DFT-LDA run on zincblende cadmium sulphide(110) surface, film 10.3 angstroms in thickness finished: E_vac − E_CBM = 4.74 eV [experiment: CdS (P63mc): electron affinity = 4.8 eV (single crystal, photoemission)]
DFT (r2SCAN) run on Cr2Rb3Cl9 in #194, W substitutional on Cr (W_Cr), substitution level 1/4 (remark: doubtful) finished: total spin magnetic moment of the cell = 6 Bohr magnetons
DFT (r2SCAN) run on TaTiCN in #160, O substitutional on N (O_N), doped with 14.3% oxygen finished: unit-cell parameter a = 3.088 angstrom, unit-cell edge length c = 15.24 angstrom, average bond length at the dopant site (6 nearest neighbors) = 2.295 angstrom, volume change per atom = 0.401 %
optB88-vdW run on epsilon-SnAg3(001) surface, film 5.3 angstroms in thickness finished: workfunction = 4.38 eV
DFT (PBEsol) run on TiRu, film with its surfaces parallel to the (110) planes, thickness ~9 Å, Ta replacing the outermost Ti atoms finished: computed band gap Eg = 0.00 eV
PBE+D3(BJ) run on WSeTe in #164, atomically thin sheet, 3 layers thick (remark: doubtful) finished: valence band maximum below the vacuum level = 4.75 eV
PET-MAD-S 1.6 (machine-learned potential) run on Ti4CS in #22 finished: average volume per atom = 15.2 Å^3/atom
DFT-LDA run on BiYO2Te in I4mm, neutral Y vacancy, 25-atom cell finished: average outward movement of the atoms coordinating the defect site = 0.137 angstrom, maximum change in position of a host atom = 0.139 angstrom
PBE+D3(BJ) run on hafnium diselenide (HfSe2) in #194 finished: unit-cell parameter a = 3.636 angstrom, unit-cell edge length c = 12.71 angstrom, ρ = 7.675 g/cm^3, mean nearest-neighbour (NN) spacing = 2.688 angstrom, mean interlayer spacing ⟨d⟩ = 6.357 angstrom [experiment: HfSe2 (P-3m1): density = 7.46 g/cm³]
DFT (PBE) run on Pb3Ca2Sb3 in #115 finished: electronic DOS in a window of about ±0.4 eV centered on the Fermi energy = 0.566 states/eV per atom
PET-OMAD-S (machine-learned potential) run on Cd2SSe in Pmn21 finished: average volume per atom = 26.4 Å^3/atom
DFT (PBEsol) run on In4CuAg(100) surface in #97, film 6.8 angstroms in thickness (remark: doubtful) finished: electronic DOS in a window of about ±0.2 eV centered on the Fermi energy = 0.401 states/eV per atom